Computed values

Formula  Symmetry  Case  Method  Remark  Result  lab value
Al$_{3}$Ir  #221  -  DFT-PBE  -  density of states within about 0.2 eV of the Fermi energy 0.268 states/eV per atom  -
Ir$_{9}$Mo  #187  -  PET-OMat-S (machine-learned potential)  -  elastic modulus C$_{44}$ 85.76 GPa; Poisson's ratio (Voigt–Reuss–Hill average) 0.320  -
manganese selenate  #40  -  rev-vdW-DF2  -  E$_{form}$ -1.1 eV/atom  -
Janus SnSSe  -  -  PBE+D3(BJ)  -  calculated minimum direct energy gap 1.232 eV  -
vanadium nitride  #194  -3% biaxial strain in the (0001) plane, other dimensions held  DFT-r2SCAN  -  mean nearest-neighbour distance 2.026 Å; smallest first-neighbour distance of vanadium 2.026 Å; distance from vanadium to the furthest atom in its first coordination sphere 2.026 Å  -
NbP  F-43m  -  HSEsol  -  calculated band gap 0.0 eV  NbP (I41md): band gap 0 eV (a metal, no gap)
VW$_{3}$S$_{5}$Se$_{3}$  #156  -  rev-vdW-DF2  -  E$_{form}$ -0.8 eV/atom  -
TaNb2N3  Cm  -  DFT-r2SCAN  -  volume 11 Å³ per atom  -
ordered Ba$_{0.5}$Sr$_{0.5}$TiO$_{3}$  #44  -1.5% biaxial strain in the (001) plane  DFT-PBEsol  -  strain energy 6.711 meV/atom; mean in-plane stress σ$_{∥}$ (positive = tensile) -5.942 GPa  -
NiPtGe$_{2}$  #31  +3.6% shear strain between [010] and [001]  PET-OMat-S (machine-learned potential)  -  strain energy 4.908 meV/atom; τ 2.823 GPa  -
Ba2ScCoO5  Imma  -  DFT-r2SCAN  -  largest local spin magnetic moment μ$_{spin}$ 2.770 μB  -
ordered Zr$_{0.5}$Ti$_{0.5}$Si  #26  -  DFT-PBE  -  unit-cell parameter a 3.729 Å; unit cell dimension b 5.179 Å; lattice constant c 6.810 Å; volumetric mass density 4.930 g cm⁻³; mean nearest-neighbour distance 2.550 Å  -
AlGaInP$_{3}$  #156  -  DFT-PBEsol  -  compression modulus 78 GPa  -
bismuth antimonate  #65  -  TPSS  -  hole effective mass m$_{h}$* harmonically averaged over directions 0.695 mₑ  -
AlInO$_{3}$  #161  +2% uniaxial strain along [1-100]  DFT (LDA)  -  calculated minimum direct energy gap 2.347 eV  -
Ti2CN  Cmmm  +3.6% shear strain between [001] and [100]  r2SCAN+rVV10  -  density of states within about 0.4 eV of the Fermi energy 0.305 states/eV per atom  -
PbCsClBr$_{2}$  #123  -1.5% uniaxial strain along [100]  DFT-PBE  -  hole effective mass m$_{h}$* harmonically averaged over directions 0.175 mₑ; strain energy 1.380 meV/atom; applied uniaxial stress (σ > 0 for tension) -0.707 GPa  -
ordered InP$_{0.75}$As$_{0.25}$  #38  -  PET-OMat-S (machine-learned potential)  -  E$_{form}$ -0.2 eV/atom  -
ordered Hf$_{0.25}$Zr$_{0.5}$Ti$_{0.25}$O$_{2}$  #82  -  DFT-PBE  -  hole effective mass m$_{h}$* harmonically averaged over directions 1.593 mₑ  -
In4GaNAs4  I4mm  -  DFT (LDA)  -  lowest ω$_{opt}$(Γ) (< 0 if imaginary) -218.9 cm-1  -
ordered In$_{0.4}$Ga$_{0.6}$P  #160  -  GFN1-xTB (tight binding)  -  volume 24 Å³ per atom  -
PbSiSb$_{2}$  #160  at 2 GPa  DFT (LDA)  -  volume 28 Å³ per atom  -
beta1-trinickel silicide  -  +1% biaxial strain in the (001) plane  AM05  doubtful  density of states within about 0.2 eV of the Fermi energy 0.462 states/eV per atom  -
MnRuCo2Pt2Ni2  P4/mmm  -  DFT-PBE  -  volumetric mass density 12.60 g cm⁻³; mean nearest-neighbour distance 2.543 Å; unit-cell parameter a 3.780 Å; lattice constant c 14.42 Å; mean distance d$_{avg}$ of the 12 nearest atoms from the Ru site 2.632 Å  -